Crystal  Space group  System  Functional  Remark  Result  experimental value
ZnInPO  Pmc2_1, #26  -2.25% axial strain along [100] at fixed cross-section  DFT (r2SCAN)  -  mean distance to the closest neighbouring atom 2.140 angstrom; shortest P–neighbor distance in the first coordination shell 2.277 angstrom; longest center-to-vertex distance in the P coordination polyhedron 2.500 angstrom  -
LuIrFeB2  I-4m2, #119  -  MACE-MPA-0 (machine-learned potential)  without LO-TO splitting  highest optical phonon frequency at Γ 548 1/cm  -
CsH3Cd2S2O10  C2/m  on the lattice of CsH3Cu2S2O10  SevenNet-0 (machine-learned potential)  -  B0 26 GPa  -
Mg5Ni3O8  R-3m, #166  120° spin structure  DFT-PBEsol  -  net magnetic moment μ 0.0 μB per atom  -
LuScSi  I4/mmm, #139  (001) plane strained biaxially by -3%, remaining dimensions unchanged  DFT (r2SCAN)  -  mean distance to the closest neighbouring atom 2.844 angstrom; shortest Sc–neighbor distance in the first coordination shell 2.833 angstrom; longest center-to-vertex distance in the Sc coordination polyhedron 2.853 angstrom  -
Bi3GaS3Te3  Pm, #6  (001) plane strained biaxially by +2.4%, remaining dimensions unchanged  GW (G₀W₀@r²SCAN)  -  calculated direct gap Eg,dir 1.357 eV; median of the optical transition energies 3.626 eV  -
CaMnF6  R-3, #148  -  rSCAN  -  net magnetic moment μ 0.4 μB per atom  -
Ba4SnGe3O12  P1, #1  +2% (001) biaxial strain  DFT-PBEsol  -  CBM effective mass 0.52 m_0  -
RhPtCu2Al2  Fmm2, #42  -  hybrid DFT (HSE06)  -  formation energy from the elements -0.3 eV/atom  -
Na2NiCrF7  Imma  -1.5% biaxial strain in the (001) plane, other dimensions held  DFT-PBEsol  -  net magnetic moment μ 0.5 μB per atom  -
Ti2NbSb  Ama2, #40  -  DFT (r2SCAN)  -  atomic volume 18 A^3/atom  -
rock salt TlCl  Fm-3m, #225  +1% (110) biaxial strain  DFT-PBEsol  -  density 6.225 g/cm^3; mean distance to the closest neighbouring atom 3.164 angstrom; shortest Tl–neighbor distance in the first coordination shell 3.164 angstrom; longest center-to-vertex distance in the Tl coordination polyhedron 3.197 angstrom; strain component in the direction normal to (110) -1.083 %  unstrained TlCl (NaCl structure, Fm-3m): density = 6.37 g/cm³
Ta3Zr2CN4  P3m1, #156  -  PET-OMat-S (machine-learned potential)  -  atomic volume 12 A^3/atom  -
GaIn2AlN4  I4/mmm, #139  -  MS-PBEl  -  density of states within about 0.2 eV of the Fermi energy 0.089 states/eV per atom  -
TaCuB  Cmcm, #63  P = 8 GPa  HSE12s  -  calculated Eg 0.0 eV  -
Zn2HgS2Te  I-4m2, #119  -  DFT-PBEsol  -  formation energy from the elements -0.4 eV/atom  -
WNb5Al2  P-4m2, #115  -  hybrid DFT (HSE06)  -  formation energy from the elements -0.2 eV/atom  -
Ca2IrZnO6  R3, #146  -  DFT (r2SCAN)  -  reciprocal of the direction-averaged inverse hole effective mass 1.844 m_0; largest single-site spin moment (m_max) 1.596 μB  -
LaZrN2  P4/mmm, #123  -  rMS-RPBEl  -  atomic volume 15 A^3/atom  -
Ga4AlAs5  I-4  +1.5% biaxial strain in the (001) plane  DFT (r2SCAN)  -  calculated Eg 1.0 eV  Al0.2Ga0.8As (alloy, F-43m): band gap = 1.7 eV (film, host layers of quantum well solar cell)
wurtzite HgTe  P63mc  -  DFT-PBEsol  -  atomic volume 35 A^3/atom  HgTe (F-43m): volume = 33.70 Å³/atom (diffraction)
TiTaFeCo  F-43m  -1% biaxial strain in the (001) plane  DFT-PBEsol  -  μ_orb of the most magnetic element 0.055 μB; ΔE vs. the undeformed cell 2.974 meV per atom; avg. in-plane stress (+ = tension) -3.204 GPa  -
monoclinic WO3  P2_1/c, #14  +1.5% (010) biaxial strain  DFT-PBEsol  -  CBM effective mass 0.35 m_0  unstrained WO3 (P21/c): electron mass = 0.9 m_e (298 K, approximate value)
CuIr7  Fm-3m, #225  -3% (001) biaxial strain  DFT (r2SCAN)  -  atomic volume 14 A^3/atom  -
Sc5PSe4  I4/m  at 8 GPa  DFT (r2SCAN)  -  cell length a 8.400 angstrom; unit-cell parameter c 5.299 angstrom; density 5.078 g/cm^3; mean distance to the closest neighbouring atom 2.574 angstrom; shortest P–neighbor distance in the first coordination shell 2.493 angstrom; longest center-to-vertex distance in the P coordination polyhedron 2.649 angstrom  -
Pb2SnZnSe4  Pm, #6  -  DFT-PBEsol  -  formation energy from the elements -0.4 eV/atom  -
MgIrLi2  P4/mmm, #123  -  optB86b-vdW  -  formation energy from the elements -0.1 eV/atom  -
PtAuAg2  R-3m, #166  uniaxially strained by +2.4% along [0001]  PET-MAD-S 1.6 (machine-learned potential)  -  atomic volume 17 A^3/atom  -
C4H10  P2_1/c, #14  -  r²SCAN+D3(BJ)  -  atomic volume 8 A^3/atom  -
C4H8N2S2  C2/c  at 4 GPa  HSE06+D3  -  cell length a 11.47 angstrom; cell parameter along the b axis 4.538 angstrom; unit-cell parameter c 9.991 angstrom; density 1.922 g/cm^3; mean distance to the closest neighbouring atom 1.217 angstrom; shortest S–neighbor distance in the first coordination shell 1.791 angstrom  -
C2N2O3  Pnma, #62  -  rVV10  -  calculated direct gap Eg,dir 2.044 eV  -
ilmenite-type ZnTiO3  R-3, #148  uniaxially strained by -0.5% along [0001]  revTPSS  -  calculated direct gap Eg,dir 3.304 eV  unstrained ZnTiO3 (R-3): band gap = 3.1 eV